First-principles data

hcp Pt in No. 194 by PET-MAD-S 1.6 (machine-learned potential) (remark: without LO-TO splitting) -> highest optical phonon frequency at Γ 164 cm⁻¹
Heusler TiCo₂Sn by r²SCAN -> average electron speed at the Fermi level 4.449 10⁵ m/s, G_H 91.34 GPa, Young's modulus (Voigt–Reuss–Hill average) 232.7 GPa, C11 259.6 GPa, C12 127.7 GPa, C44 113.6 GPa
TaW₆ in No. 12, under biaxial strain of -2.4% in the (001) plane by PBEsol (remark: doubtful: the k-mesh, or the interpolation on it, may be too coarse) -> DOS near E_F (about ±0.2 eV) 0.401 states/eV per atom
Ti4CN3 in Pm-3m by PBEsol -> V/N 9.4 Å³/atom
K₂IBr in No. 123 by PBE -> G_H 5.42 GPa, Young's modulus (Voigt–Reuss–Hill average) 14.41 GPa, C11 36.03 GPa, C12 3.02 GPa, C13 3.52 GPa
lithium niobite (LiNbO₂), +2% biaxial strain in (112̄0), no Poisson relaxation by HSE06@PBE -> calculated smallest direct gap 2.233 eV
ScAl₃C₃ in No. 194 by PW91 (remark: doubtful: the gap is so narrow that the bands may be crossed or inverted) -> calculated smallest direct gap 1.465 eV
ScInO₃ in No. 161, at 9 GPa by PBEsol (remark: without LO-TO splitting) -> highest optical phonon frequency at Γ 667 cm⁻¹
HgZn3Se2Te2 in Pmm2, +1.5% uniaxial strain along [100] by PBE0@PBE -> calculated bandgap energy 1.97 eV
PtNi₃Al₄ in No. 65, +1.5% shear, axes [001] and [010] by PBEsol -> calculated bandgap energy 0.00 eV
SbSI in Pnma by PBE+D3(BJ) -> average electron effective mass 0.33 m₀
NbW2TaSi5 in Cm by PET-OMat-S (machine-learned potential) -> formation energy per atom -0.26 eV atom⁻¹
LaCoAs₃ in No. 12 by PBEsol -> ρ 6.018 g/cm^3, average nearest-neighbour interatomic distance 2.418 angstrom, unit-cell parameter a 9.748 angstrom, b-axis length 4.770 angstrom, cell parameter along the c axis 10.04 angstrom, β (conventional cell) 92.48 °
Cs₂Zn₃N₂Se in No. 191 by MS2 (remark: doubtful: it includes the strain energy of another functional's geometry) -> formation energy per atom -0.12 eV atom⁻¹
GaAlO₃ in No. 160 by PBE+D3 -> average electron effective mass 0.32 m₀
L12 TiPd₃, in the unit cell of TiZn₃ by PBE (remark: doubtful) -> DOS near E_F (about ±0.2 eV) 0.354 states/eV per atom
Re2S3Se in Pm by PBE+D3(BJ) -> V/N 17.9 Å³/atom
SnS₂ in No. 227, +1% biaxial strain in (001), no Poisson relaxation by HSE06@PBE -> calculated bandgap energy 2.01 eV [expt.: unstrained SnS2 (P-3m1): optical gap 2.29 eV (300 K, piezoreflectance)]
FeCo₅Pt₆ in No. 65, under biaxial strain of +3% in the (001) plane by PBE -> DOS near E_F (about ±0.4 eV) 1.148 states/eV per atom, spin polarisation of the electronic states near the Fermi level -61.72 %, largest local magnetic moment (spin contribution) 3.035 μ_B, average in-plane stress (tensile positive) 11.56 GPa
Ti₅CN₄ in No. 87 by SCAN -> DOS near E_F (about ±0.2 eV) 0.385 states/eV per atom
FePtNi in No. 156 by EAM (force field) -> bulk modulus B 170 GPa
Mn₂PbSn₂O₈ in No. 5 by PBE+U -> magnetic moment per atom 0.31 μB/atom
AgZrS₂ in No. 160 by revPBE -> calculated bandgap energy 0.00 eV
Li₂Mg₄PtNi in No. 166 by PET-OMat-S (machine-learned potential) -> formation energy per atom -0.38 eV atom⁻¹
ZnSnO2 in Imma, at 4 GPa by PBE -> V/N 15.9 Å³/atom
TiRuTe in F-43m, +4.5% biaxial strain in the (111) plane by PBEsol -> average electron effective mass 0.68 m₀
Ga₂AlAs₃ in No. 44, under biaxial strain of +1.6% in the (001) plane by PBEsol -> energy difference ΔE with respect to the unstrained lattice 3.916 meV/atom, average in-plane stress (tensile positive) 1.695 GPa
ZnCl2 in I-42d by PBE+D3(BJ) -> ε(0) 5.5
CoZrO3 in R3c by SevenNet-0 (machine-learned potential) -> C44 56.48 GPa, Poisson's ratio (Voigt–Reuss–Hill average) 0.346, longitudinal sound velocity v_l (polycrystalline) 6.221 km s⁻¹, transverse wave speed c_T in a polycrystalline solid 3.019 km s⁻¹, Θ_D (elastic) 441.2 K
Hf₃Ni₇C₂ in No. 194 by PBE -> formation energy per atom -0.22 eV atom⁻¹
chalcopyrite CuBS₂ by GLLB-SC -> calculated bandgap energy 3.05 eV [expt.: band gap 3.61 eV (powder, UV-Vis diffuse reflectance)]
Hf3TiO8 in Immm, +3% uniaxial strain along [100], other dimensions held by PET-OMat-S (machine-learned potential) -> energy difference ΔE with respect to the unstrained lattice 15.07 meV/atom, σ (uniaxial, tension positive) 12.80 GPa